Calculated properties

According to GGA-PBE, MnAlSi in Fdd2 has a volume of 12.2 Å³ per atom.
In the lab, LiFeAs (P4/nmm) shows a volume of 14.94 Å³/atom (100 K, diffraction). At the GGA-PBE level, LiFeAs in Pnma shows a volume of 14.4 Å³ per atom.
At the r²SCAN+rVV10 level, Ba5In2Sn in I4/mcm shows a volume of 43.5 Å³ per atom.
At the HSE level, Li2ZnGeO4 in Pc shows a volume of 10.9 Å³ per atom.
According to r²SCAN, SrW2O7 in I4/mmm has a volume of 12.6 Å³ per atom.
At the r²SCAN+rVV10 level, MgSiSe3 in C2/m shows a volume of 24.8 Å³ per atom.
At the r²SCAN+D4 level, CuScSe2 in P3m1 shows a volume of 20.7 Å³ per atom.
At the r²SCAN+rVV10 level, Fe2NI in Pna21 shows a volume of 18.0 Å³ per atom.
At the GGA-PBE level, LaMnSi in P4/nmm shows a volume of 21.0 Å³ per atom.
According to HSE, Ba3Hf2ZrO9 in P4/mmm has a volume of 14.6 Å³ per atom.
According to r²SCAN, KFeCr2Se4 in R-3m has a volume of 20.6 Å³ per atom.
According to r²SCAN, L12 NbCo3 in Pm-3m (ISPIN = 1) has a volume of 11.7 Å³ per atom.
Experiment gives SrCa(CO3)2 (Pmc21) a volume of 12.24 Å³/atom (diffraction). At the HSE level, SrCa(CO3)2 in R-3 shows a volume of 13.4 Å³ per atom.
At the r²SCAN+rVV10 level, Zr2IBrCl2 in Pm shows a volume of 24.9 Å³ per atom.
In experiments on PbF2 (Fm-3m), the volume is 18.02 Å³/atom (diffraction). At the HSE level, PbF2 in Fm-3m shows a volume of 17.6 Å³ per atom.
At the r²SCAN level, Ba2MnTcO6 in P63mc shows a volume of 13.3 Å³ per atom.
At the r²SCAN level, Hf9Zr4Fe23 in Amm2 shows a volume of 15.0 Å³ per atom.
According to GGA-PBE, Ba2SmReO6 in Fm-3m has a volume of 15.5 Å³ per atom.
According to HSEsol, K2CdSiS4 in C2 has a volume of 27.2 Å³ per atom.
At the r²SCAN+rVV10 level, CsV2NSe2 in P4/mmm shows a volume of 20.6 Å³ per atom.
At the r²SCAN+rVV10 level, ScZn3P3 in R3m shows a volume of 18.0 Å³ per atom.
Experiment gives CaAl2O4 (P21/c) a volume of 12.73 Å³/atom (diffraction). At the r²SCAN level, CaAl2O4 in Fd-3m shows a volume of 10.8 Å³ per atom.
At the r²SCAN level, BaRh4P4 in Cmmm shows a volume of 21.9 Å³ per atom.
According to HSE, Ra2GdWO6 in P63/mmc has a volume of 16.3 Å³ per atom.
At the r²SCAN+rVV10 level, RbVSe2 in Fddd shows a volume of 30.3 Å³ per atom.
According to r²SCAN, Cs2TaNbO6 in C2/m has a volume of 17.8 Å³ per atom.
At the HSE level, CsNbI3 in P63/mmc shows a volume of 41.2 Å³ per atom.
According to r²SCAN, Y3Ga8 in P6/mmm (no spin) has a volume of 21.4 Å³ per atom.
According to r²SCAN+rVV10, CsLi4Cl5 in Cmc21 has a volume of 23.1 Å³ per atom.
According to r²SCAN, DyRhP in P-6m2 has a volume of 18.4 Å³ per atom.
As measured, V2O3 (R-3c) has a volume of 9.91 Å³/atom (diffraction). At the r²SCAN+U level, V2O3 in Ibca shows a volume of 10.4 Å³ per atom.
At the r²SCAN+U level, BiCoF8 in Cmmm shows a volume of 13.5 Å³ per atom.